Calculations on NiCa$_{2}$Si$_{2}$ (Cmcm) with r2SCAN meta-GGA yield a volume of 21 Å^3/atom.
With r2SCAN+rVV10, we obtain for CaSb2O4 (R-3m) a volume of 17 Å^3/atom.
With HSE06 hybrid DFT, we obtain for K2TiF6 (P-3m1) a volume of 15 Å^3/atom. As measured, it has a volume of 14.63 Å³/atom (diffraction).
With DFT (PBE), we obtain for RbMnCl4 (R-3) a volume of 30 Å^3/atom.
With HSE06 hybrid DFT, we obtain for NaP (P2$_{1}$2$_{1}$2$_{1}$) a volume of 21 Å^3/atom. Measurements on NaP (P212121) find a volume of 21.60 Å³/atom (diffraction).
Calculations on CaPd2As2 (I4/mmm) with r2SCAN+rVV10 yield a volume of 19 Å^3/atom.
With r2SCAN meta-GGA, we obtain for K2GeH6 (Fm-3m) a volume of 13 Å^3/atom.
With r2SCAN+rVV10, we obtain for HfLu$_{2}$H$_{2}$O$_{4}$ (P4$_{2}$/nmc) a volume of 11 Å^3/atom.